{"compound": "Sc3GaN4", "space_group": "R-3m", "method": "PET-OMat-S (machine-learned potential)", "mean atomic volume [Å³/atom]": 11.1}
{"compound": "TiReSe4", "space_group": "P-6m2", "method": "PBEsol", "remark": "doubtful: it includes the strain energy of another functional's geometry", "ΔEf [eV atom⁻¹]": -0.55}
{"compound": "rock-salt LaSe", "space_group": "Fm-3m", "method": "PBE", "remark": "without LO-TO splitting", "top zone-centre optical mode [1/cm]": 176}
{"compound": "BaSrTi2O6", "space_group": "P4/mmm", "system": "-1% uniaxial strain parallel to [001]", "method": "PBE", "remark": "doubtful", "hole effective mass mh* harmonically averaged over directions [m_0]": 1.199}
{"compound": "MnCu2P", "space_group": "I4_1/amd", "method": "PBE", "lattice parameter along the a axis [Å]": 3.523, "lattice parameter c [Å]": 32.16}
{"compound": "InZn4VO7", "space_group": "P6_3/mmc", "method": "r²SCAN", "largest local spin magnetic moment μ_spin [Bohr magnetons]": 1.860}
{"compound": "GeSiC", "space_group": "Imm2", "method": "r²SCAN", "density of states within about 0.2 eV of the Fermi energy [states/eV per atom]": 0.059}
{"compound": "CaB6", "space_group": "Pm-3m", "system": "-0.75% uniaxial strain parallel to [001]", "method": "LDA", "computed bandgap energy [eV]": 0.00, "observed": "unstrained CaB6 (cubic hexaboride, Pm-3m): band gap 1.15 eV (single crystal, ARPES combined with RIXS and x-ray absorption)"}
{"compound": "ZnCd3S3Se", "space_group": "P1", "system": "P1 chemical order, 42% hetero-pairs", "method": "LDA", "remark": "doubtful: it includes the strain energy of another functional's geometry", "energy relative to the Cm ordering [meV per atom]": -6.361}
{"compound": "CaO2", "space_group": "I4/mmm", "method": "r²SCAN", "mean atomic volume [Å³/atom]": 12.1}
{"compound": "Ca2Ni4Cu2P5", "space_group": "I4/mmm", "method": "PBE", "mean atomic volume [Å³/atom]": 14.2}
{"compound": "GeSiCSn", "space_group": "P3m1", "method": "rev-vdW-DF2", "lattice parameter along the a axis [Å]": 3.352, "lattice parameter c [Å]": 15.18, "theoretical density [g/cm^3]": 5.204, "mean nearest-neighbor separation [Å]": 2.177, "shortest C–neighbor distance in the first coordination shell [Å]": 1.899, "longest C bond length in the first coordination shell [Å]": 2.107}
{"compound": "Ru4Ge3Si", "space_group": "R3", "system": "biaxial ε∥ = -2%, (0001) plane", "method": "PBE", "remark": "doubtful: the gap is so narrow that the bands may be crossed or inverted", "computed minimum direct band gap [eV]": 0.222}
{"compound": "Au2NiAg", "space_group": "F-43m", "method": "r²SCAN", "remark": "doubtful: the cell is unstable against strain in DFT", "C11 [GPa]": 129.2, "C12 [GPa]": 158.0, "C44 [GPa]": 59.71}
{"compound": "2H-SiC", "space_group": "P6_3mc", "method": "r²SCAN", "lowest optical-branch frequency at the BZ center (negative for an imaginary mode) [1/cm]": 271.3}
{"compound": "Zn2HfSnO6", "space_group": "R3", "method": "MACE-MPA-0+D3(BJ) (machine-learned potential)", "mean atomic volume [Å³/atom]": 11.6}
{"compound": "KYAg8", "space_group": "C2/m", "method": "PBE", "computed bandgap energy [eV]": 0.00}
{"compound": "LaSbTe4", "space_group": "P-6m2", "method": "PBE+D3(BJ)", "theoretical density [g/cm^3]": 6.343, "mean nearest-neighbor separation [Å]": 3.126, "lattice parameter along the a axis [Å]": 4.372, "lattice parameter c [Å]": 12.19, "mean distance between the lanthanum site and the 6 closest atoms [Å]": 3.162}
{"compound": "Al4Se3S", "space_group": "P3m1", "method": "LDA", "hole effective mass mh* harmonically averaged over directions [m_0]": 0.428}
{"compound": "Y2WO6", "space_group": "Cmce", "method": "PBE", "remark": "doubtful", "hole effective mass mh* harmonically averaged over directions [m_0]": 1.538}
{"compound": "Pb2SbVO6", "space_group": "Amm2", "method": "PBEsol", "remark": "doubtful: the run may have ended in a false, metastable or unconverged electronic or spin state", "ΔEf [eV atom⁻¹]": -1.59}
{"compound": "Mg4PCl5", "space_group": "P-62m", "method": "WC", "hole effective mass mh* harmonically averaged over directions [m_0]": 3.118}
{"compound": "ZnRh2O4 spinel", "method": "SevenNet-l3i5 (machine-learned potential)", "mean atomic volume [Å³/atom]": 11.6, "observed": "volume 11.12 Å³/atom (diffraction)"}
{"compound": "Ta3NbIr8", "space_group": "P3m1", "system": "constrained to the Ta3NbCo8 lattice", "method": "PBEsol", "density of states within about 0.4 eV of the Fermi energy [states/eV per atom]": 0.740}